First-principles data

Crystal; Space group; Case; Method; Calculated band gap [eV]; experiment
Ir3Ni3Cd2; Pmmm, #47; -; GGA-PBEsol; 0.00; -
niobium dioxide; C2/m, #12; -; vdW-DF-cx; 0.00; NbO2 (I41/a): band gap = 0.88 eV
Cs2Rb2HgSb2; R-3m, #166; -; HSE; 1.25; -
AuLi2; I41/amd, #141; -; HSE; 0.00; -
VRuIrSi3; Pmm2, #25; -; rev-vdW-DF2; 0.00; -
ZrNbAg12Sb2; I4/mmm, #139; -; HSE; 0.00; -
InGa2; I4/mmm, #139; +3% biaxial strain in the (001) plane, other dimensions held; r²SCAN; 0.00; -
In2AlAs2Sb; P-3m1, #164; -; optB88-vdW; 0.00; -
rhombohedral sulfur; R-3, #148; at 2 GPa; DSH; 3.47; S (Fddd) at ambient pressure: band gap = 2.5 eV
germanium selenide; P63/mmc, #194; at 1 GPa; LDA; 0.00; GeSe (orthorhombic, Pnma) at ambient pressure: band gap = 1.14 eV (single crystal)
ZrSnPt3Se10; P3m1, #156; -0.8% biaxial strain in the (0001) plane; rVV10; 0.00; -
Pb2CGe; R3m; +0.75% uniaxial strain along [0001]; r2SCAN+rVV10; 0.00; -
Sn2VS4Te2; Cm, #8; -; r2SCAN+D3(BJ); 0.00; -
Pb5ZnSe6; C2/m; +3% uniaxial strain along [001], other dimensions held; HSE; 1.10; -
C14H12N2Se4; P-1, #2; at 2 GPa; evGW0@r2SCAN; 1.73; -
Ti3HfCN3; P4/mmm, #123; +1.5% uniaxial strain along [110]; HSE; 0.00; -